DFT results

Cu2HfF8 (No. 97) | r2SCAN+U | atomic volume 12.7 A^3/atom
Mg3GaN3 (No. 12) | r²SCAN | atomic volume 12.1 A^3/atom
Mn3Se2S (P-6m2) | r2SCAN+rVV10 | atomic volume 18.8 A^3/atom
TaFeCoAl (No. 216) | r²SCAN | atomic volume 13.0 A^3/atom
RbK2I2 (No. 129) | rev-vdW-DF2 | atomic volume 53.1 A^3/atom
Cu2Co5O8 (No. 164) | r2SCAN+U | atomic volume 10.3 A^3/atom
La2MgIn (No. 221) | r²SCAN | atomic volume 31.4 A^3/atom
Cu3TaO4 (No. 15) | r²SCAN | atomic volume 13.0 A^3/atom
Cu3Ge2Sb5 (No. 1) | r2SCAN+rVV10 | atomic volume 23.1 A^3/atom
Cu2RuO4 (P-1) | r²SCAN | atomic volume 10.2 A^3/atom
CoNi2P (No. 185) | r2SCAN+rVV10 | atomic volume 10.6 A^3/atom
scandium aluminate perovskite (No. 62) | r²SCAN | atomic volume 9.3 A^3/atom [lab value: volume = 9.30 Å³/atom (283 K, diffraction)]
Sr2RhO5 (No. 33) | r²SCAN | atomic volume 13.4 A^3/atom
Ca2PtRhF8 (C2/m) | HSE06 | atomic volume 14.8 A^3/atom
NiAu2As2 (No. 164) | r2SCAN+rVV10 | atomic volume 16.5 A^3/atom
FeCuC (No. 166) | r²SCAN | atomic volume 12.1 A^3/atom
As2Te3 (Ia-3) | r2SCAN+D4 | atomic volume 31.1 A^3/atom [lab value: As2Te3 (C2/m): volume = 28.35 Å³/atom (300 K, diffraction)]
Pt2ZrSe4 (R-3m) | r2SCAN+rVV10 | atomic volume 22.2 A^3/atom
In2SnO4 (No. 15) | r2SCAN+rVV10 | atomic volume 15.1 A^3/atom
Ti5C2S (No. 194) | r²SCAN | atomic volume 13.5 A^3/atom
InZr3N5 (No. 8) | r²SCAN | atomic volume 13.5 A^3/atom
germanium monosulfide (No. 186) | r²SCAN | atomic volume 29.2 A^3/atom [lab value: GeS (Pnma): volume = 20.54 Å³/atom (diffraction)]
Ag2CrV3S8 (No. 160) | r2SCAN+rVV10 | atomic volume 18.4 A^3/atom
FrFe2Cl7 (No. 8) | r2SCAN+U | atomic volume 31.4 A^3/atom
Ni2TeS2 (No. 2) | r2SCAN+rVV10 | atomic volume 17.3 A^3/atom
SrTiInSi2 (No. 36) | r²SCAN | atomic volume 23.5 A^3/atom
SrCu2F6 (No. 15) | r2SCAN+rVV10 | atomic volume 13.0 A^3/atom
Be4SnS4 (No. 109) | r2SCAN+rVV10 | atomic volume 16.1 A^3/atom
Zr2TiO6 (No. 14) | r²SCAN | atomic volume 11.3 A^3/atom
FeP2O7 (No. 4) | r2SCAN+U | atomic volume 13.6 A^3/atom
Ag12Au4Te7Se (No. 146) | r²SCAN | atomic volume 23.5 A^3/atom
Ba2SmMgN3 (Cm) | r²SCAN | atomic volume 20.7 A^3/atom